First-principles data

DFT (PBEsol) gives NiAs-type NiS (-2.4% equibiaxial strain in (0001)) a mean density of states in a window of roughly ±0.2 eV centred on E$_{F}$ of 0.592 states/eV per atom, an average Fermi velocity of 3.557 10⁵ m/s, an E$_{strain}$ of 11.65 meV atom⁻¹ and a ⟨σ$_{∥}$⟩ (tension positive) of -5.950 GPa.
SCAN gives Ni$_{2}$InBi [Immm] (constrained to the Ni$_{2}$InSb lattice) a mean density of states in a window of roughly ±0.2 eV centred on E$_{F}$ of 0.532 states/eV per atom and an average Fermi velocity of 5.262 10⁵ m/s.
Experimentally, Li2CuO2 (Immm) has an ordered moment of 0.96 μB (orthorhombic Immm, for Cu, powder neutron diffraction). PBEsol+U predicts that Li$_{2}$CuO$_{2}$ [Immm] has a largest atomic spin magnetic moment of 0.605 Bohr magnetons.
DFT-LDA predicts that AuAlC$_{2}$O$_{6}$ [R$\bar{3}$] (remark: doubtful) has a reciprocal of the direction-averaged inverse hole effective mass of 2.795 m_e.
PET-MAD-S 1.6 (machine-learned potential) predicts that Au$_{3}$CuSn$_{4}$ [P$\bar{3}$m1] (uniaxial strain ε = +0.8% along [1$\bar{1}$00]) has a cell volume per atom of 21.9 Å³/atom.
DFT-LDA predicts that L12 Pt$_{3}$Ga (remark: doubtful) has a mean density of states in a window of roughly ±0.2 eV centred on E$_{F}$ of 0.604 states/eV per atom.
As measured, unstrained HfFe2 (MgCu2 type, Fd-3m) has a saturation moment per atom of 0.973 μB. DFT-LDA predicts that C14 HfFe2 [P63/mmc] (on the lattice of TiFe2) has a net magnetic moment μ of 0.34 μB/atom.
In the lab, Pd (Fm-3m) at ambient pressure shows a volume of 14.71 Å³/atom (diffraction). revTPSS gives fcc Pd (at 3 GPa) a cell volume per atom of 14.4 Å³/atom.
DFT (PBEsol) predicts that Al$_{5}$BN$_{3}$P$_{3}$ [Cm] has a cell volume per atom of 13.8 Å³/atom.
mBJ predicts that ordered Sc$_{0.6}$Ga$_{0.2}$Al$_{0.2}$N [I4mm] has a reciprocal of the direction-averaged inverse hole effective mass of 0.406 m_e.
When unstrained CuSe2 (Pa-3) is measured, the band gap is 0 eV (a metal, no gap). DFT (PBEsol) predicts that CuSe2 [Pnnm] (+1.6% biaxial strain in the (001) plane) has a calculated band gap E$_{g}$ of 0.00 eV.
MACE-MPA-0 (machine-learned potential) predicts that ordered In$_{0.25}$Ga$_{0.375}$Al$_{0.375}$N [Pm] has a cell volume per atom of 12.3 Å³/atom.
DFT-LDA predicts that AlB$_{2}$As$_{3}$ [P$\bar{6}$m2] (at 4 GPa) has a calculated band gap E$_{g}$ of 0.00 eV.
RPBE gives a sheet of BAs an E$_{vac}$ − E$_{CBM}$ of 4.06 eV.
DFT (PBEsol) predicts that FePt2Mn [Pmmm] (remark: not the ground state) has a crystallographic density D$_{x}$ of 15.12 g/cm3, a mean nearest-neighbour (NN) spacing of 2.666 Å, a lattice parameter a of 2.744 Å, a cell length b of 3.682 Å, a length of lattice vector c of 5.445 Å and an average distance from the Mn site to its 12 nearest neighbors of 2.695 Å.
SevenNet-l3i5 (machine-learned potential) gives TiPdSi$_{2}$ [Pmc2$_{1}$] (remark: doubtful: it relaxed to a cell whose proportions differ from the given one's by over 8%) a formation energy from the elements of -0.51 eV atom⁻¹.
GLLB-SC predicts that PbSiCSe [R3m] (at 2 GPa) has a calculated band gap E$_{g}$ of 1.60 eV.
TPSS gives CdSiMoO$_{6}$ [P312] (uniaxial strain ε = +1.2% along [1$\bar{1}$00]) a calculated band gap E$_{g}$ of 1.85 eV.
AM05 predicts that TiCrC$_{2}$ [R$\bar{3}$m] (+0.75% equibiaxial strain in (11$\bar{2}$0)) has a mean density of states in a window of roughly ±0.2 eV centred on E$_{F}$ of 0.465 states/eV per atom and an average Fermi velocity of 2.923 10⁵ m/s.
DFT (PBEsol) gives Zr$_{4}$Cr$_{3}$N$_{7}$ [C2/m] (uniaxial strain ε = -2% along [100]) a maximum distance from Zr to its first-shell neighbors of 2.284 Å and a strain averaged over the two transverse directions of 0.470 %.
When Se (P3221) is measured, the band gap is 1.8 eV (0 K). DFT-LDA gives trigonal Se [P3221] a calculated band gap E$_{g}$ of 0.38 eV.
Measurements on Ba (Im-3m) find a volume of 62.50 Å³/atom (5 K, diffraction). SevenNet-l3i5 (machine-learned potential) gives Ba [Fm-3m] a cell volume per atom of 64.0 Å³/atom.
r2SCAN meta-GGA gives NiAs-type CrTe (uniaxial strain ε = +2% along [11$\bar{2}$0]) a strain averaged over the two transverse directions of -0.731 %.
LAK predicts that Li$_{2}$MnN$_{2}$ [P$\bar{3}$m1] (+1.5% [1$\bar{1}$00] uniaxial strain, lateral dimensions fixed) has a net magnetic moment μ of 0.60 μB/atom.